crystal; symmetry; case; theory; remark; highest phonon wavenumber at q = 0 (without LO–TO splitting) [1/cm]; expt.
NaCuBi2O2S2; P-4m2; -; MACE-MPA-0+D3(BJ) (machine-learned potential); without LO-TO splitting; 443; -
As3ScSe4Te2; Cm; -; PET-OMat-S+D3(BJ) (machine-learned potential); without LO-TO splitting; 263; -
Be2CuGaTe4; I-42m; -; DFT (PBEsol); without LO-TO splitting; 470; -
Br2CS4; Pna21; -; rVV10; without LO-TO splitting; 990; -
AgCuIn2S3Te; Cm; -; MACE-MPA-0+D3(BJ) (machine-learned potential); without LO-TO splitting; 301; -
C2N2O6S2; C2/c; at 6 GPa; r2SCAN+D3(BJ); without LO-TO splitting; 1744; -
La2MnCuSi4; Amm2; -; MACE-MPA-0 (machine-learned potential); without LO-TO splitting; 335; -
Au4HfSc; C2/m; -; PET-OMat-S (machine-learned potential); without LO-TO splitting; 226; -
S; P3121; -; DFT (PBEsol); without LO-TO splitting; 473; S (orthorhombic S8, Fddd): highest zone-centre phonon = 470 cm⁻¹ (powder, Raman)
MgPb2S5Sn2; R3m; -; MACE-MPA-0 (machine-learned potential); without LO-TO splitting; 266; -
SeTi3; Cmcm; -; MACE-MPA-0 (machine-learned potential); without LO-TO splitting; 232; -
palladium monotelluride; Fm-3m; (001) biaxial strain, ε_∥ = +1.5%, ε_⊥ = 0; DFT (PBEsol); without LO-TO splitting; 146; -
Sc2SeTe2; Immm; -; MACE-MPA-0 (machine-learned potential); without LO-TO splitting; 214; -
CoRuZrSi2; F222; -; PET-OMat-S (machine-learned potential); without LO-TO splitting; 492; -
P2Ru2Sc; I4/mmm; -; PET-MAD-S 1.6 (machine-learned potential); without LO-TO splitting; 464; -
Al6LuY2Zn6; Fmmm; -; hybrid DFT (HSE06); without LO-TO splitting; 315; -
BaFGeSc; P4/nmm; -; DFT (PBEsol); without LO-TO splitting; 250; -
CoH6Rb3; Fm-3m; -; MACE-MPA-0 (machine-learned potential); without LO-TO splitting; 1823; -
Cu2S2Se2TiZn; Fmm2; -; PET-MAD-S 1.6 (machine-learned potential); without LO-TO splitting; 390; -
Se6SnTiZr; P312; -; rev-vdW-DF2; without LO-TO splitting; 254; -
SnSi4C5; P3m1; -; GFN1-xTB (tight binding); without LO-TO splitting; 876; -
BaCaHSb; P63mc; -; optB88-vdW; without LO-TO splitting; 991; -
Bi2SbSe4; Imma; -; DFT (PBEsol); without LO-TO splitting; 167; -
TiGeSi2O8; Pm; -; rigid-ion Morse (force field); without LO-TO splitting; 979; -
BaPd2; P6/mmm; -; DFT (r2SCAN); without LO-TO splitting; 203; -
AgO2Tl; R-3m; -; SevenNet-0 (machine-learned potential); without LO-TO splitting; 506; -
TiS2; -; sheet, +2% biaxial strain in its plane; DFT (r2SCAN); without LO-TO splitting; 376; -
F6LiRbRh; P312; -; DFT (PBEsol); without LO-TO splitting; 596; -
wurtzite magnesia; -; -; DFT (PBEsol); without LO-TO splitting; 526; MgO (rocksalt, Fm-3m): highest zone-centre phonon = 401 cm⁻¹ (powder, IR absorption)
LiVRhTl; F-43m; -; PET-OMat-S+D3(BJ) (machine-learned potential); without LO-TO splitting; 414; -
CdCoRhTa; I-4m2; -; SevenNet-0 (machine-learned potential); "doubtful: it relaxed to a cell whose proportions differ from the given one's by over 8%; without LO-TO splitting"; 167; -
Ba2Pt2Pd2Sb3; I-4m2; -; DFT (PBEsol); without LO-TO splitting; 204; -